Calculated properties

MnV₂ (space group I4/mmm)
functional: OFR2
V/N: 12.0 Å^3/atom

rhombohedral sulfur
functional: DD-r2SCANH
theoretical E_gap: 4.11 eV
experiment: S (native sulfur, Fddd): band gap 2.6 eV (approximate)

Al₃BaCu₆Eu₂ (space group C2/m), +2.4% biaxial strain parallel to (010)
functional: TM
mean density of states in a window of roughly ±0.4 eV centred on E_F: 1.521 states/eV per atom
DOS spin polarization near E_F: 65.50 %
maximum site-projected spin moment: 6.461 μB

TiSiO4 (space group Cmmm)
functional: rigid-ion Morse (force field)
bulk modulus K: 268 GPa

Mo₂NbO₈ (space group P3̄m1)
functional: TASK
mean density of states in a window of roughly ±0.4 eV centred on E_F: 0.281 states/eV per atom

InPd₄SbSn₂ (space group Pmm2), lattice fixed to that of Ni₄InSn₂Sb
functional: PBEsol
avg. NN distance r_NN: 2.558 Å
mean distance between the palladium site and the 9 closest atoms: 2.664 Å

Co₃Mo₂Si₄ (space group Imm2), +2.4% biaxial strain parallel to (001)
functional: MACE-MPA-0 (machine-learned potential)
V/N: 14.3 Å^3/atom

ordered Ga₀.₈₇₅Al₀.₁₂₅As₀.₂₅Sb₀.₇₅ (space group Pm)
functional: r2SCAN
formation enthalpy: -0.27 eV atom⁻¹

Zr4Pt2NiPd (space group P1), P1 order with 56% unlike pairs
functional: r2SCAN
mean density of states in a window of roughly ±0.4 eV centred on E_F: 0.748 states/eV per atom
total energy with respect to the Pm-ordered phase: -2.223 meV atom⁻¹

scheelite-type lutetium orthovanadate (space group I4₁/a), +0.75% shear deformation between [001] and [100]
functional: HSE06
theoretical min. direct gap: 4.137 eV
experiment: unstrained LuVO4 (I41/amd): band gap 3.87 eV (luminescence excitation spectra)

Cl₆MgSr₂ (space group C2/m)
functional: HSE06+D3(BJ)
theoretical E_gap: 5.69 eV

CaGa₂Se₂Te₂ (space group Cccm)
functional: r2SCAN
CBM effective mass: 0.34 mₑ

ordered Si₀.₅Ge₀.₃₇₅Sn₀.₁₂₅ (space group Pmm2)
functional: GFN1-xTB (tight binding)
lowest zone-center optical phonon frequency (negative if imaginary): 41.23 cm^-1

Pd2Te (space group P63/mmc)
functional: HSE06
V/N: 19.3 Å^3/atom

CdFO₂Sb (space group P2₁/m), ε_[010] = +1%, uniaxial
functional: HSE06+D3
V/N: 15.6 Å^3/atom

CuDy₂Ga (space group P4/mmm), ε_[001] = -1.5%, uniaxial
functional: PBEsol
remark: not the ground state
mean density of states in a window of roughly ±0.2 eV centred on E_F: 4.785 states/eV per atom
Fermi velocity averaged over the Fermi surface: 0.590 10⁵ m/s
DOS spin polarization near E_F: -84.90 %
maximum site-projected spin moment: 4.676 μB
elastic strain energy: 0.728 meV atom⁻¹
uniaxial stress (tension positive): -0.746 GPa